In3GaN2Sb2 (space group C2/m)
functional: PBEsol
remark: without LO-TO splitting
highest zone-center phonon: 413 cm⁻¹

ordered Mg0.25Cd0.75S (space group P3m1)
functional: HSE06
calculated band gap: 2.5 eV

Li2BiAsO6 (space group C2)
functional: r2SCAN
electron effective mass: 0.51 electron masses

Zr4V3CrGe4 (space group C2/m)
functional: optPBE-vdW
volume: 17 Å³ per atom

Cu2ZnIn2Se3S2 (space group Cm)
functional: PBEsol
transverse speed of sound in a polycrystal: 2.168 km/s
elastic Debye temperature: 257.2 K

antimony monohydride (space group Ama2)
functional: LDA
lowest optical phonon at the zone centre (negative if imaginary): 47.80 cm⁻¹

CaBiSbF8 (space group Cm)
functional: DD-RSH-CAM
calculated smallest direct gap: 8.450 eV

Al5N4As (space group I-4m2)
functional: LDA
volume: 12 Å³ per atom

Cd3HgZn2TeSe5 (space group Cm)
functional: HSE06
volume: 28 Å³ per atom

Fr2AgAsCl6 (space group Fm-3m), under biaxial strain of -2.4% in the (001) plane
functional: MS-B86bl
volume: 31 Å³ per atom

Mo2B3 (space group Imm2)
functional: HSE12s
lowest optical phonon at the zone centre (negative if imaginary): 194.1 cm⁻¹

CrAu5 (space group Cmmm), under biaxial strain of -1.5% in the (001) plane
functional: HSEsol
density of states within about 0.4 eV of the Fermi level: 0.215 states/eV per atom
largest spin moment on one atom: 4.051 μB
energy relative to the unstrained cell: 3.215 meV/atom
mean in-plane stress, positive in tension: -1.874 GPa

GaAl3P3As (space group Pmm2)
functional: PBEsol
calculated band gap: 1.3 eV

W2MoGeC4 (space group P3m1), under biaxial strain of -1% in the (11-20) plane
functional: r²SCAN+rVV10
density of states within about 0.2 eV of the Fermi level: 0.479 states/eV per atom
energy relative to the unstrained cell: 2.746 meV/atom
mean in-plane stress, positive in tension: -3.645 GPa

Ti6GeSi2 (space group P-62m)
functional: r2SCAN
volume: 16 Å³ per atom

Cu2Ag2SnSb (space group P4mm)
functional: OFR2
density of states within about 0.2 eV of the Fermi level: 0.303 states/eV per atom

LaGaOS2 (space group Pca2_1)
functional: HSE06
formation energy: -2.1 eV per atom

NaIBr2 (space group P63/mmc)
functional: HISS
elastic constant C13: 11.77 GPa
elastic constant C33: 52.60 GPa
elastic constant C44: 0.41 GPa
Poisson's ratio (Hill average): 0.407

CaPb2Te3 (space group Immm)
functional: GW (G0W0 from r²SCAN)
calculated band gap: 1.6 eV

V3CuN (space group Pm-3m), at the lattice parameters of Co3CuN
functional: SOGGA11
remark: without LO-TO splitting
highest zone-center phonon: 868 cm⁻¹

CdZn2Te3 (space group P3m1)
functional: EV93
calculated band gap: 1.4 eV

ordered Mg0.4Cd0.6Te (space group R3m), under biaxial strain of -3% in the (10-10) plane
functional: MS0
calculated smallest direct gap: 1.377 eV
expt.: Mg0.4Cd0.6Te (alloy, F-43m): band gap 2.35 eV (film, 5 K)

YRhAuCu (space group Pmmm), at the lattice parameters of YRhAuAg
functional: optB88-vdW
density of states within about 0.2 eV of the Fermi level: 0.164 states/eV per atom
mean Fermi velocity: 6.674 10⁵ m/s

SnCd2Te3 (space group Ama2)
functional: PET-OMat-S (machine-learned potential)
lowest optical phonon at the zone centre (negative if imaginary): 19.54 cm⁻¹

Na2ZnSiSe2S2 (space group C2)
functional: MACE-MPA-0 (machine-learned potential)
volume: 24 Å³ per atom

CdZn6S7 (space group R3m), +5.4% shear strain between [11-20] and [0001]
functional: Stillinger-Weber (force field)
lowest optical phonon at the zone centre (negative if imaginary): 33.21 cm⁻¹

InAlPSb (space group Cm)
functional: MGGAC
electron effective mass: 0.37 electron masses

Cd3S2Se (space group Immm), at 0.5 GPa
functional: HSE06
calculated band gap: 0.7 eV

aluminum sulfide (space group Cc)
functional: r2SCAN
density: 2.292 g/cm³
mean distance to the nearest neighbour: 2.224 Å
lattice constant a: 6.413 Å
lattice constant b: 11.26 Å
lattice constant c: 6.360 Å
β of the conventional cell: 108.7 °
expt.: Al2S3 (wurtzite, P63mc): density 2.55 g/cm³

Ba3ZnO (space group Pm-3m)
functional: LDA
volume: 30 Å³ per atom

CuCo2Al3 (space group P4/mmm)
functional: HSE06
lowest optical phonon at the zone centre (negative if imaginary): 129.5 cm⁻¹

barium metaniobate (space group C2/m), uniaxial [001] strain of -1.6%
functional: HSE06
lattice constant a: 9.969 Å
lattice constant b: 3.908 Å
lattice constant c: 7.720 Å
density: 4.997 g/cm³
mean distance to the nearest neighbour: 1.944 Å
shortest distance from O to its first shell of neighbours: 1.793 Å
expt.: unstrained BaNb2O6 (phase not stated): density 5.44 g/cm³